Simulation summary

Calculations on the (100) surface of Pt2Ni3 (C2/m) (3.7 Å film) with MEAM (force field) yield a surface energy σ of 1.92 J m-2. Calculations on the point defect $\mathrm{Sn_{P}}$ (site 5 of 5) in In$_7$P$_5$As$_2$ (R3m) (20% Sn doping) with GGA-PBE yield a unit-cell edge length a of 4.280 Å, a c-axis lattice parameter of 75.72 Å, a mean dopant-site bond length (CN = 4) of 2.876 Å and a relative variation of the volume per atom of 4.642 %. With WC, we obtain for Ba substituting for La in LaVGe3 (P63/mmc) (1 in 6) (remark: doubtful: it includes the strain energy of another functional's geometry) a substitutional energy of 0.77 eV. Calculations on the (11-20) surface of TaNbN$_2$ (P-6m2) (thickness t = 8.9 Å) with r²SCAN+SOC yield a work function φ of 4.00 eV. Calculations on the neutral point defect $\mathrm{As_{Si}}$ in TaSiAs (P4/nmm) (periodic cell with 24 atoms) with GGA-PBE yield a N(E) within ~0.4 eV of E$_F$ of 0.254 states/eV per atom. Calculations on O substituting for N (site 2 of 4) in Ti8N5 (P-4m2) (1 in 10) with GGA-PBEsol yield a N(E) within ~0.4 eV of E$_F$ of 0.575 states/eV per atom. Calculations on the neutral point defect $\mathrm{V_{Si}}$ (site 6 of 9) in Ge$_5$Si$_9$ (P1) (periodic cell with 28 atoms) with GGA-PBE yield a theoretical energy separation between the highest filled and lowest empty states of 0.000 eV. Calculations on ZrTi3Si4 (Pmmm) with GGA-PBEsol yield a unit-cell edge length a of 3.658 Å, a b-axis length of 4.276 Å, a c-axis lattice parameter of 7.664 Å, a density of 4.809 g/cm^3, an average nearest-neighbor distance ⟨d$_{NN}$⟩ of 2.626 Å and a mean nearest-neighbour (NN) distance of zirconium for a coordination number of 12 of 2.808 Å. Calculations on O substituting for As (6-fold site) in As2Te3 (C2/m) (12.5% O) with PBE+D3(BJ) yield a theoretical energy separation between the highest filled and lowest empty states of 0.000 eV. Calculations on Sc2InGa3Al6P12 (P1) with LDA yield a mean nearest-neighbour (NN) distance of scandium for a coordination number of 4 of 2.493 Å. With GGA-PBEsol, we obtain for the (11-20) surface of CuZnS2 (P3m1) (7.3 Å film) a N(E) within ~0.2 eV of E$_F$ of 0.473 states/eV per atom. Calculations on AgI (Fm-3m) with PET-MAD-S 1.6 (machine-learned potential) yield a heat of formation of -0.37 eV per atom. In the lab, AgI (hexagonal, P63mc) shows a formation enthalpy of -62 kJ/mol (298 K). With HSEsol, we obtain for the point defect $\mathrm{Cl_{O}}$ (next to 1 Ti) in TiV$_2$MoO$_{10}$ (P4) (substituted fraction x = 1/20) (remark: doubtful: the moment doesn't fit the electron count, so bands are partly filled on this k-mesh) a theoretical widest gap in the density of states around E$_F$ of 1.896 eV, a theoretical energy separation between the highest filled and lowest empty states of 0.000 eV, a total spin magnetic moment of the cell of 0.500 μ_B and a max. atomic spin moment m$_s$ of 0.134 μ_B. With RPBE, we obtain for the (11-20) surface of CsRbH$_2$ (R-3m) (thickness t = 8.6 Å) (remark: doubtful: it includes the strain energy of another functional's geometry) a surface energy σ of 0.15 J m-2. With GGA-PBE, we obtain for CrBr$_3$ (R-3) a max. atomic spin moment m$_s$ of 2.761 μ_B. When it is measured, the ordered moment is 2.83 μB (rhombohedral BiI3 type, for Cr, polarized neutron diffraction). With rVV10, we obtain for a two-dimensional (2D) nanosheet of MoSTe (R3m) (1 ML) (remark: doubtful) an E$_{vac}$ − E$_{CBM}$ of 5.05 eV. Calculations on the (11-20) surface of PtAu (P-6m2) (thickness t = 6.9 Å) with LDA yield a surface energy σ of 2.21 J m-2. Calculations on SnSSe (Cm) with r²SCAN+D3(BJ) yield a theoretical energy band gap of 1.07 eV. In experiments on SnSSe (alloy, P-3m1), the band gap is 1.59 eV (nanostructure, diffuse reflectance). Calculations on the (0 1 0) surface of SrCaH$_4$ (Pmc2$_1$) (thickness t = 6.9 Å) with BLYP+D3(BJ) yield a theoretical direct band gap of 3.491 eV. Calculations on HfZr$_2$TiO$_8$ (I-42m) with r²SCAN+rVV10 yield a heat of formation of -3.76 eV per atom. With LDA, we obtain for the (1 1 0) surface of FeCoNi$_2$B$_2$ (Fmm2) (thickness t = 3.6 Å) a magnetization M of 0.67 μB/atom. Calculations on the neutral point defect $\mathrm{V_{S}}$ (next to 2 Si and 1 Sn) in SnSiS$_2$Se$_2$ (Pm) (periodic cell with 24 atoms) with PBE+D3 yield a theoretical widest gap in the density of states around E$_F$ of 0.325 eV and a theoretical energy separation between the highest filled and lowest empty states of 0.325 eV. Calculations on the (0001) surface of Hg$_3$Li (P6$_3$/mmc) (thickness t = 4.8 Å) with GGA-PBE yield an average nearest-neighbor distance ⟨d$_{NN}$⟩ of 3.010 Å, an extent of the slab's atomic coordinates along the surface normal of 2.899 Å and a min. internuclear distance of 3.010 Å. With r²SCAN, we obtain for Ga$_4$AlP$_5$ (Imm2) a volume of 20.3 Å^3/atom.